ZnAuAlO4 in R3m, rhombohedral by PBEsol+D3(BJ) (remark: doubtful: it includes the strain energy of another functional's geometry) => ΔE_f -1.36 eV per atom
hexagonal cadmium sulphide, +4.5% [0001]/[1-100] shear strain by GGA-PBEsol => m_e* 0.12 m0; vs measured: unstrained CdS (hexagonal, P63mc): electron mass = 0.21 m_e
ordered NbW0.5Mo0.5Se4 in Imm2, orthorhombic, +1% biaxial strain parallel to (010) by DFT-LDA => calculated electronic band gap 0.00 eV
HfTa3C4 in Pm-3m, cubic by DFT-LDA (remark: doubtful: it includes the strain energy of another functional's geometry) => ΔE_f -0.76 eV per atom
wurtzite ZnSe in P63mc by Stillinger-Weber (force field) => compression modulus 63 GPa; vs measured: ZnSe (cubic, F-43m): bulk modulus = 59.5 GPa (single crystal, 298 K, from single-crystal elastic constants at constant E)
TaNb3Mo2C3 in P3m1, trigonal by PET-OMat-S (machine-learned potential) => ΔE_f -0.41 eV per atom
Ge3Si7 in Imm2, +1.6% biaxial strain in the (001) plane, other dimensions held by GGA-PBEsol => mean in-plane stress (negative in compression) 3.021 GPa
Cd2ZnSe3 in Imm2, orthorhombic by DFT-LDA => mean atomic volume 25.5 Å^3/atom
ScP2S4Br in P4/mmm, tetragonal by r2SCAN meta-GGA => ΔE_f -0.52 eV per atom
Co2AgCu2 in R-3m, -1.2% biaxial strain in the (0001) plane by PET-OMat-S (machine-learned potential) => mean atomic volume 12.6 Å^3/atom
ordered GaSe0.5S0.5 in P-6m2, hexagonal by PBE+D3(BJ) => compression modulus 33 GPa
MoAg in Cmmm, +2% uniaxial strain along [001], other dimensions held by rSCAN => N(E) within ~0.2 eV of E_F 0.691 states/eV per atom, average Fermi velocity 5.611 10⁵ m/s
ordered NaMnP0.25As0.75 in P4mm, tetragonal, -0.8% biaxial strain parallel to (100) by SevenNet-l3i5 (machine-learned potential) => mean atomic volume 18.2 Å^3/atom
LiAgClBr in P4/mmm, +1.2% biaxial strain in the (100) plane by GGA-PBE => calculated electronic band gap 1.10 eV
Ga3Se2S, atomically thin sheet by r2SCAN meta-GGA (remark: doubtful) => E_vac − E_CBM 3.51 eV
ZrO2 in Pbca by rigid-ion Morse (force field) => mean atomic volume 13.3 Å^3/atom; vs measured: ZrO2 (P21/c): volume = 11.72 Å³/atom (diffraction)
ordered Sn0.3Si0.7 in Imm2, orthorhombic by GGA-PBE (remark: doubtful) => m_e* 0.27 m0
CoNi2WO6 in R3, rhombohedral, at 2 GPa by HSE03 => magnetic moment per atom 0.30 Bohr magnetons per atom
stannite-type CZTS by GGA-PBEsol => unit-cell edge length a 5.372 Å, c-axis lattice parameter 10.76 Å, density ρ 4.700 g/cm³, average nearest-neighbor distance 2.299 Å; vs measured: a = 5.427, c = 10.848 Å (kesterite, powder, X-ray diffraction), density = 4.567 g/cm³ (kesterite, powder, X-ray density, X-ray diffraction)
FeNi5 in P-3m1 by GGA-PBE => magnetic moment per atom 0.95 Bohr magnetons per atom
Cd4Te3Se in P-43m by HSE06@PBE => calculated minimum direct band gap 1.417 eV
alpha-quartz-type carbon dioxide, at 5 GPa by GGA-PBEsol => m_e* 1.06 m0
Pb6S3SeTe2 in C2/m, monoclinic, +0.5% biaxial strain parallel to (100) by GGA-PBE => unit-cell edge length a 14.58 Å, b-axis length 4.424 Å, c-axis lattice parameter 12.53 Å, density ρ 7.617 g/cm³, average nearest-neighbor distance 3.059 Å, minimum first-shell coordination distance d_min of Se 3.136 Å
niobium(V) oxide in I4/mmm, tetragonal by GGA-PBE => mean atomic volume 19.3 Å^3/atom; vs measured: Nb2O5 (C2/c): volume = 11.91 Å³/atom (diffraction)
Cd2Sn2AsP3 in Cm by GGA-PBEsol => calculated electronic band gap 0.00 eV
hexagonal diamond Si in P63/mmc, +0.5% biaxial strain in the (10-10) plane by LAK => lowest zone-centre optic mode frequency (negative when imaginary) 136.6 cm-1
Cu2S in Pn-3m, -3% biaxial strain in the (001) plane by MACE-MPA-0 (machine-learned potential) => mean atomic volume 20.3 Å^3/atom; vs measured: unstrained Cu2S (P43212): volume = 15.02 Å³/atom (diffraction)
ordered Sn0.5Ge0.5Sb2Se4 in Cm, monoclinic, under uniaxial strain of +1% in the [100] direction by GGA-PBE => unit-cell edge length a 13.14 Å, b-axis length 5.782 Å, c-axis lattice parameter 11.81 Å, density ρ 5.296 g/cm³, average nearest-neighbor distance 2.668 Å, minimum first-shell coordination distance d_min of Sb 2.629 Å
yttrium orthoaluminate in R-3c, rhombohedral by GGA-PBE (remark: without LO-TO splitting) => highest Γ-point phonon frequency 738 cm-1
NiAgCu4Al2 in R3m, rhombohedral by GGA-PBEsol => ΔE_f -0.17 eV per atom
PbGeCSi in Pm, monoclinic by WC (remark: doubtful: it includes the strain energy of another functional's geometry) => ΔE_f 0.57 eV per atom
InB2P3 in P3m1 by r2SCAN meta-GGA (remark: doubtful: it includes the strain energy of another functional's geometry) => ΔE_f -0.10 eV per atom